InAg₃Sr₂ (Cm), at a pressure of 1 GPa
functional: rev-vdW-DF2
density of states within about 0.2 eV of the Fermi energy: 0.588 states/eV per atom

Al₂Ir₃Sc (P4/mmm)
functional: rSCAN
density of states within about 0.2 eV of the Fermi energy: 0.271 states/eV per atom

Sn₂AuCo (P-3m1)
functional: HSE12
density of states within about 0.2 eV of the Fermi energy: 0.362 states/eV per atom
average Fermi velocity: 9.794 10⁵ m/s

Zn₂CdZr (F-43m)
functional: r2SCAN meta-GGA
density of states within about 0.2 eV of the Fermi energy: 0.358 states/eV per atom
average Fermi velocity: 5.166 10⁵ m/s
directionally averaged bare plasma frequency: 4.219 eV
direction-averaged ρλ: 17.25 10⁻¹⁶ Ω m²

V5Fe (P4/mmm)
functional: MS2
density of states within about 0.2 eV of the Fermi energy: 0.984 states/eV per atom

Zr4CoPd (P4/mmm)
functional: HSE06 hybrid DFT
density of states within about 0.2 eV of the Fermi energy: 0.563 states/eV per atom
near-EF spin polarization: -7.08 %
largest local magnetic moment (spin contribution): 1.798 μ_B

breithauptite (nickel antimonide) (P6₃/mmc)
functional: r2SCAN meta-GGA
density of states within about 0.2 eV of the Fermi energy: 0.462 states/eV per atom
average Fermi velocity: 7.140 10⁵ m/s

InTi₂S (R3m)
functional: BLYP
density of states within about 0.2 eV of the Fermi energy: 0.940 states/eV per atom
average Fermi velocity: 2.179 10⁵ m/s

SbSO (I4/mmm), ε = +2% along [110], all other strain components zero
functional: AM05
density of states within about 0.2 eV of the Fermi energy: 0.121 states/eV per atom
E(ε) − E(0): 4.342 meV atom⁻¹
uniaxial stress (tension positive): 3.709 GPa

tetragonal CuSrO₂, uniaxial [100] strain of +1.5%
functional: mBEEF
density of states within about 0.2 eV of the Fermi energy: 0.181 states/eV per atom
average Fermi velocity: 6.745 10⁵ m/s
E(ε) − E(0): 1.411 meV atom⁻¹
uniaxial stress (tension positive): 2.852 GPa

SnInCu₂Pt₂ (I4mm)
functional: HSE06 hybrid DFT
density of states within about 0.2 eV of the Fermi energy: 0.279 states/eV per atom

Ti₂HfScO₄ (P2/m)
functional: HSE06 hybrid DFT
density of states within about 0.2 eV of the Fermi energy: 0.406 states/eV per atom

Co₄YMg (F-43m)
functional: PBEsol+SOC
density of states within about 0.2 eV of the Fermi energy: 1.278 states/eV per atom
largest local magnetic moment (spin contribution): 1.258 μ_B
maximum on-site orbital magnetic moment (absolute value): 0.091 μ_B
experimental value: ordered moment = 1 μB (for Co, spontaneous magnetization per Co atom)

ZnAu₂Ag₃ (P4/mmm)
functional: r2SCAN meta-GGA
density of states within about 0.2 eV of the Fermi energy: 0.269 states/eV per atom
directionally averaged bare plasma frequency: 8.169 eV
ωp (basal plane): 8.225 eV
c-axis Drude plasma frequency: 8.056 eV
direction-averaged ρλ: 9.440 10⁻¹⁶ Ω m²
ρλ figure of merit for basal-plane transport: 9.331 10⁻¹⁶ Ω m²

AlNi₂Mo (P4/mmm)
functional: HSE06 hybrid DFT
density of states within about 0.2 eV of the Fermi energy: 0.598 states/eV per atom
average Fermi velocity: 4.519 10⁵ m/s

Mo₄WTa (Cmmm)
functional: HSE12s
density of states within about 0.2 eV of the Fermi energy: 0.372 states/eV per atom